PET-OMat-S (machine-learned potential) gives Cu3Fe2Co (Pm) an atomic volume of 11.6 Å^3/atom.
LDA predicts that Ni2CuIn5 (Imm2) has an atomic volume of 18.7 Å^3/atom.
r2SCAN gives AgPdSn6 (No. 148) an atomic volume of 25.0 Å^3/atom.
CHGNet 0.3.0 (machine-learned potential) predicts that B2 AuTi (No. 221) (at a pressure of 7.5 GPa) has an atomic volume of 16.4 Å^3/atom. Measurements on AuTi (Pm-3m) at ambient pressure find a volume of 17.23 Å³/atom (diffraction).
r2SCAN predicts that CrFe3 (No. 194) (remark: doubtful: it relaxed to a cell whose proportions differ from the given one's by over 8%) has an atomic volume of 12.3 Å^3/atom.
WC predicts that Al2LaSi2 (No. 164) has an atomic volume of 21.4 Å^3/atom.
r2SCAN gives Ga7N5P2 (No. 119) (+2% strain applied along the [001] axis) an atomic volume of 13.7 Å^3/atom.
LDA predicts that BaPPt2 (No. 141) has an atomic volume of 25.2 Å^3/atom.
PBEsol gives Cu2O4ScY (No. 164) an atomic volume of 13.9 Å^3/atom.
PET-MAD-S 1.6 (machine-learned potential) predicts that C4HfSi4Sn (No. 8) (-3% (001) biaxial strain) has an atomic volume of 13.1 Å^3/atom.
r2SCAN predicts that Pb2FeTaO6 (P4/mmm) (remark: not the ground state) has an atomic volume of 12.9 Å^3/atom.
PBEsol predicts that CoPtNi4 (Pm) has an atomic volume of 11.3 Å^3/atom.
rVV10 predicts that PoSZr (No. 62) (+2% strain applied along the [100] axis) has an atomic volume of 29.1 Å^3/atom.
HSE06 gives Cd3Mg2Se4Te (No. 44) an atomic volume of 29.0 Å^3/atom.
r2SCAN gives ScTi3N4 (P63/mmc) an atomic volume of 9.9 Å^3/atom.
r2SCAN gives CGeSi (No. 46) (at a pressure of 9 GPa) an atomic volume of 12.7 Å^3/atom.
PBEsol predicts that Hg4SSeTe6Zn4 (No. 1) (+3.6% (001) biaxial strain) has an atomic volume of 30.4 Å^3/atom.
PET-OMat-S (machine-learned potential) predicts that Au3Cd4 (No. 71) has an atomic volume of 20.0 Å^3/atom.
SevenNet-0 (machine-learned potential) gives Ir8Nb (No. 139) an atomic volume of 14.9 Å^3/atom.
GFN1-xTB (tight binding) gives VRu8 (I4/mmm) an atomic volume of 13.4 Å^3/atom.
r2SCAN gives MnSnSr (No. 129) (at a pressure of 0.5 GPa) an atomic volume of 27.8 Å^3/atom. In the lab, MnSnSr (P4/nmm) at ambient pressure shows a volume of 28.01 Å³/atom (diffraction).
PET-OMat-S (machine-learned potential) gives Ge3Se2SnTe2 (No. 99) (-1.6% strain applied along the [110] axis) an atomic volume of 26.7 Å^3/atom.
HSEsol predicts that Ag2Pd3 (No. 123) (+1% (001) biaxial strain) has an atomic volume of 15.4 Å^3/atom.
PBEsol predicts that AuNiPtZn (No. 123) (in the ferromagnetic phase) has an atomic volume of 14.0 Å^3/atom.
r2SCAN gives Ga2ZrO5 (Cmcm) an atomic volume of 12.1 Å^3/atom.
PBEsol gives As2Ba3Sb (No. 189) an atomic volume of 37.2 Å^3/atom.
LDA predicts that Ga2IrMn2Ni3 (No. 115) has an atomic volume of 11.7 Å^3/atom.
MACE-MPA-0 (machine-learned potential) gives Ta2TiW5 (No. 6) an atomic volume of 16.6 Å^3/atom.
SevenNet-l3i5 (machine-learned potential) predicts that CdF3Na (No. 161) (+1% strain applied along the [11-20] axis) has an atomic volume of 15.1 Å^3/atom.
PBEsol predicts that CuPO3 (P42/mnm) (remark: doubtful) has an atomic volume of 13.4 Å^3/atom.
r2SCAN predicts that BiNiO3 (bismuth nickelate) (No. 161) (-1% strain applied along the [0001] axis) has an atomic volume of 11.2 Å^3/atom.
r2SCAN gives HgPb4Se4Te (No. 107) an atomic volume of 29.8 Å^3/atom.